Simulation summary

Li₃PdSi [R3m, No. 160] by r2SCAN → density 3.70 g/cm³, energy above competing phases -37 meV/atom, states at Fermi level 0.16 per eV per atom
RbK₃BH₄ [P4̄m2, No. 115] by r2SCAN → volume 34.9 Å³/atom
HgPtS₂ [C2/m, No. 12] by r²SCAN+rVV10 → calculated band gap 1.00 eV
antimony(III) phosphate (SbPO₄) [P2₁/m, No. 11] by r2SCAN → highest vibration at Γ, without the longitudinal shift 1105 cm⁻¹, strongest Raman line between 120 and 400 cm⁻¹ 356 cm⁻¹, scattering efficiency of the strongest Raman line between 120 and 400 cm⁻¹ 381.4 10⁻⁹ per cm and steradian, scattering efficiency of all the Raman lines between 120 and 400 cm⁻¹, longitudinal ones aside 534.0 10⁻⁹ per cm and steradian, share of the strongest Raman line between 120 and 400 cm⁻¹ in the spectrum's area 45 % [experiment: highest zone-centre phonon 1053 cm⁻¹ (monoclinic layered, powder, 300 K, Raman scattering)]
BaMgTa₂O₆ [Fm3̄m, No. 225] by r2SCAN → volume 13.1 Å³/atom
NiRhAs [P4/nmm, No. 129] by r2SCAN → formation energy -0.43 eV/atom
B2 TiOs [Pm3̄m, No. 221] by PBEsol → phonon-limited resistivity at 300 K along the best direction 3.88 μΩ cm, ratio of the highest to the lowest resistivity by direction 1.00, phonon-limited resistivity at 77 K by Ziman's formula 0.38 μΩ cm, rise of the phonon-limited resistivity with temperature at 300 K 0.40 % per K, Drude lifetime of the electrons at 300 K 58.3 fs, plasma energy in PBEsol 4.65 eV
KLi3Se2 [C2/m] by PBEsol → formation energy -1.18 eV/atom
CsBaSb [P-6m2] by r²SCAN+rVV10 → volume 54.2 Å³/atom
monoclinic sodium antimony disulfide [C2/c, No. 15] by r2SCAN → density-of-states mass of the electrons 1.20 mₑ, electron mass in the lightest direction 0.18 mₑ, electron mass in the heaviest direction 4.13 mₑ, electrons' distance to the next band at their edge 0.11 eV, density-of-states mass of the holes 0.35 mₑ, hole mass in the lightest direction 0.21 mₑ
Pb₃SI₃Br [P2₁/m, No. 11] by the Wannier-Mott model (on r²SCAN's masses and permittivity) → radius of the exciton by the Wannier-Mott model 11.4 Å, binding energy of the exciton by the Wannier-Mott model 0.091 eV
SbF₄ [C2, No. 5] by the Bethe-Salpeter equation (on r²SCAN's bands) → binding energy of the lowest singlet exciton by the Bethe-Salpeter equation 1.307 eV, height of the first bright exciton above the lowest singlet 0.000 meV, total oscillator strength of the first bright exciton 2.05 per nm³, height of the lowest singlet exciton above the lowest triplet 753.3 meV